- Cr6B2Sn5 in Amm2: DFT (PBE) volume per atom 16.2 Å3/atom
- rhombohedral CrBr3, (0001) biaxial strain, ε = -1.5%: rev-vdW-DF2 volume per atom 25.7 Å3/atom; vs experiment: unstrained CrBr3 (R-3): volume = 25.74 Å³/atom (diffraction)
- MgCu2S2 in P-4m2: DFT-LDA volume per atom 16.2 Å3/atom
- InGaSbBi in R3m, (10-10) biaxial strain, ε = -1.5%: PET-MAD-S 1.6 (machine-learned potential) volume per atom 33.0 Å3/atom
- CsLaNF in R3m, -1.5% uniaxial strain along [11-20]: CHGNet 0.3.0 (machine-learned potential) volume per atom 22.9 Å3/atom
- CsYCdSe3 in Cmcm, (010) biaxial strain, ε = +1%: PET-OMAD-S (machine-learned potential) volume per atom 30.9 Å3/atom; vs experiment: unstrained CsYCdSe3 (Cmcm): volume = 30.91 Å³/atom (153 K, diffraction)
- ordered Sn0.5Ge0.5Se in R-3m: PBE+D2 volume per atom 23.8 Å3/atom
- LuIn3 in Pm-3m: r2SCAN meta-GGA volume per atom 23.7 Å3/atom; vs experiment: volume = 23.59 Å³/atom (diffraction)
- ordered Sn1.5Ge0.5C in Cm: PBE+D3 volume per atom 20.2 Å3/atom
- ordered Si0.5Ge0.5 in Imm2: DFT (PBE) volume per atom 22.1 Å3/atom
- VNbC2 in P-6m2: DFT (PBE) volume per atom 10.5 Å3/atom
- PtPd in Imma: PET-MAD-S 1.6 (machine-learned potential) volume per atom 15.1 Å3/atom